Computed values

r2SCAN predicts that MgAl2ZrO6 (space group No. 164) has a mean atomic volume of 10.6 Å³ per atom.

CHGNet 0.3.0 (machine-learned potential) predicts that NiPt (space group No. 166) ((10-10)-plane biaxial strain: +1.5%) has a mean atomic volume of 13.7 Å³ per atom.

PBEsol gives ZnAl2SnN4 (space group No. 6) a mean atomic volume of 11.9 Å³ per atom.

r2SCAN+rVV10 gives YZn2AlSi (space group No. 44) a mean atomic volume of 17.4 Å³ per atom.

PET-MAD-S 1.6 (machine-learned potential) predicts that BeSe (space group No. 136) (uniaxial strain ε = +1% along [001]) has a mean atomic volume of 18.1 Å³ per atom.

PBEsol gives La5AgS8 (space group No. 216) a mean atomic volume of 29.1 Å³ per atom.

HSE12s gives CaPd2Zn2 (space group No. 139) a mean atomic volume of 19.2 Å³ per atom.

HSE06+D3(BJ) gives WZrS2Se2 (space group No. 156) a mean atomic volume of 19.9 Å³ per atom.

r2SCAN+rVV10 gives TiAlC2 (space group No. 123) a mean atomic volume of 9.9 Å³ per atom.

MACE-MPA-0 (machine-learned potential) gives TiIn6 (space group No. 225) a mean atomic volume of 24.5 Å³ per atom.

r2SCAN predicts that NaMgBO3 (space group No. 2) has a mean atomic volume of 10.5 Å³ per atom. In experiments on NaMgBO3 (C2/c), the volume is 10.02 Å³/atom (295 K, diffraction).

HSE06+D3(BJ) gives VOCl (space group C2/m) a mean atomic volume of 15.6 Å³ per atom. Measurements on VOCl (Pmmn) find a volume of 16.44 Å³/atom (diffraction).

r2SCAN predicts that La2GeMoO8 (space group No. 82) ((001)-plane biaxial strain: +1.6%) has a mean atomic volume of 13.9 Å³ per atom.

PBEsol gives Ta5Cr (space group P4/mmm) a mean atomic volume of 16.6 Å³ per atom.

PBEsol predicts that Cu2AuIn (space group No. 123) has a mean atomic volume of 15.0 Å³ per atom.

mBEEF predicts that Sr3ZnN (space group Pm-3m) has a mean atomic volume of 29.1 Å³ per atom.

HSE06 gives NaLi3Be2Te3S (space group No. 8) a mean atomic volume of 21.2 Å³ per atom.

PBEsol predicts that Pb2Sn2ZnTe5 (space group No. 156) has a mean atomic volume of 31.9 Å³ per atom.

r2SCAN gives Zr3Sc3Ru2Pd4 (space group I4/mmm) a mean atomic volume of 17.8 Å³ per atom.

r2SCAN predicts that SrTiF5 (space group No. 15) has a mean atomic volume of 16.5 Å³ per atom.

HSE06 predicts that MgCdPt2In2 (space group P-4m2) (-1% biaxial strain in the (001) plane) has a mean atomic volume of 21.5 Å³ per atom.

r2SCAN gives Cd3Pt4Cu (space group No. 139) a mean atomic volume of 16.1 Å³ per atom.

r2SCAN+D3(BJ) predicts that BaYAgSe3 (space group Cmcm) has a mean atomic volume of 26.6 Å³ per atom. Experiment gives BaYAgSe3 (Cmcm) a volume of 26.36 Å³/atom (diffraction).

PBEsol predicts that Bi3SbO2Se4 (space group No. 8) has a mean atomic volume of 23.9 Å³ per atom.

r2SCAN+D3(BJ)-ATM gives Li3NbO4 (space group No. 139) ((110)-plane biaxial strain: +1.5%) a mean atomic volume of 9.0 Å³ per atom. As measured, unstrained Li3NbO4 (C2/m) has a volume of 9.48 Å³/atom (300 K, diffraction).

r2SCAN predicts that 2H-YCuO2 has a mean atomic volume of 15.3 Å³ per atom.

PBEsol predicts that LiScPtSn (space group No. 216) has a mean atomic volume of 16.7 Å³ per atom.

PBEsol gives Ba2Rh2Zn (space group No. 166) a mean atomic volume of 32.2 Å³ per atom.

AM05 gives TiWGe2Si2 (space group F222) a mean atomic volume of 14.3 Å³ per atom.

PET-OMat-S (machine-learned potential) predicts that LaYGa2Zn2 (space group No. 164) has a mean atomic volume of 21.9 Å³ per atom.

SevenNet-l3i5 (machine-learned potential) predicts that Zn3Ag5Al4 (space group No. 8) has a mean atomic volume of 16.6 Å³ per atom.

r2SCAN+SOC gives YPd2Al3 (space group No. 191) a mean atomic volume of 17.4 Å³ per atom.